Simulation summary

Within GGA-PBEsol, orthorhombic vanadium pentoxide (Pmmn, #59) (-0.5% equibiaxial strain in (001)) (remark: without LO-TO splitting) is found to have a top zone-centre optical mode of 1039 cm-1. In the lab, unstrained V2O5 (Pmmn) shows a highest zone-centre phonon of 992 cm⁻¹ (Raman spectroscopy).

strontium carbonate (R3m, #160) was studied in HSE, where its Debye temperature (elastic) equals 404.9 K.

Na<sub>2</sub>HfCl<sub>2</sub>Br<sub>4</sub> (C2/m, #12) was studied in MS2 (remark: doubtful: it includes the strain energy of another functional's geometry), where its ΔE<sub>f</sub> equals -1.73 eV/atom.

Within HSE, CuSiPS (R3m, #160) is found to have a CBM effective mass of 0.32 mₑ.

Within SCAN+rVV10, La2InGe (P4/mmm) is found to have a ΔE<sub>f</sub> of -0.76 eV/atom.

Hg2Cd3S5 (R3m) (on the lattice of Hg2Zn3S5) was studied in optB86b-vdW, where its computed smallest direct gap equals 0.474 eV.

Cs<sub>4</sub>Sr<sub>4</sub>P<sub>2</sub>BiAs (I4mm, #107) was studied in PET-OMat-S (machine-learned potential), where its ΔE<sub>f</sub> equals -0.73 eV/atom.

ZrPtNiZn intermetallic (Imm2, #44) was studied in SG4, where its electronic DOS in a window of about ±0.4 eV centered on the Fermi energy equals 0.654 states/eV per atom.

rock-salt ScN (Fm-3m) was studied in WC, where its electronic DOS in a window of about ±0.2 eV centered on the Fermi energy equals 0.028 states/eV per atom.

Within PET-OMat-S (machine-learned potential), Ti<sub>2</sub>Bi intermetallic (I4/mmm, #139) (+2% equibiaxial strain in (100)) is found to have a lowest ω<sub>opt</sub>(Γ) (< 0 if imaginary) of 63.19 cm-1.

Within HSE, MoSi2-type Au<sub>2</sub>Al (-0.5% equibiaxial strain in (001)) is found to have an electronic DOS in a window of about ±0.2 eV centered on the Fermi energy of 0.206 states/eV per atom, an avg. Fermi velocity v<sub>F</sub> of 13.11 10⁵ m/s, a ΔE vs. the undeformed cell of 0.455 meV per atom and a mean in-plane normal stress in the tension-positive convention of -0.887 GPa.

Within optB88-vdW, HfTiCu intermetallic (P4/nmm, #129) is found to have a computed E<sub>g</sub> of 0.00 eV.

CaCdF4 (I41/amd) was studied in RPA@r2SCAN, where its ΔE<sub>f</sub> equals -3.27 eV/atom.

TaIrCuAl intermetallic (F-43m, #216) was studied in GGA-PBEsol, where its average volume per atom equals 14.4 Å^3/atom.

Within r²SCAN, SnSi<sub>4</sub>Ge<sub>2</sub>C (Pm, #6) (+2% (001) biaxial strain, out-of-plane dimension fixed) is found to have a lowest ω<sub>opt</sub>(Γ) (< 0 if imaginary) of 68.08 cm-1.

Within HSE, Ti<sub>2</sub>W<sub>3</sub> intermetallic (R-3m, #166) (+2% equibiaxial strain in (0001)) (remark: without LO-TO splitting) is found to have a top zone-centre optical mode of 277 cm-1.

YTaO4 (Cmc21) was studied in GGA-PBEsol (remark: doubtful), where its hole effective mass (harmonic mean over directions) equals 2.112 mₑ.

Within r²SCAN, InGa<sub>3</sub>Al<sub>2</sub>N<sub>6</sub> (indium gallium aluminum nitride) (Cm, #8) is found to have a CBM effective mass of 0.20 mₑ.

Within r²SCAN, MgCu<sub>2</sub>HfTe<sub>4</sub> (magnesium copper hafnium telluride) (I-42m, #121) (-3% (001) biaxial strain, out-of-plane dimension fixed) is found to have a lowest ω<sub>opt</sub>(Γ) (< 0 if imaginary) of 35.69 cm-1.

PdIn<sub>2</sub> intermetallic (I4/mcm, #140) was studied in GGA-PBEsol, where its ΔE<sub>f</sub> equals -0.42 eV/atom.

Within SG4, ordered Mg<sub>0.5</sub>Hg<sub>0.5</sub>Se (R-3m, #166) (remark: doubtful) is found to have a one-third of the trace of the high-frequency dielectric tensor of 7.250 and an orientationally averaged refractive index in the long-wavelength limit of 2.692.

Within GW (G0W0@r2SCAN), AlB3As2P2 (Fmm2) is found to have a computed E<sub>g</sub> of 1.41 eV.

AuPt2Zn (I-4m2) was studied in MACE-MPA-0 (machine-learned potential), where its Voigt–Reuss–Hill shear modulus equals 35.25 GPa, its Hill Young's modulus E<sub>H</sub> equals 98.70 GPa, its C<sub>11</sub> equals 186.0 GPa, its C<sub>12</sub> equals 156.7 GPa, its C<sub>13</sub> equals 149.3 GPa and its C<sub>33</sub> equals 202.0 GPa.

Within SevenNet-l3i5+D3(BJ) (machine-learned potential), CdHgSeTe (R3m) (+3% biaxial strain in the (0001) plane) (remark: without LO-TO splitting) is found to have a top zone-centre optical mode of 160 cm-1.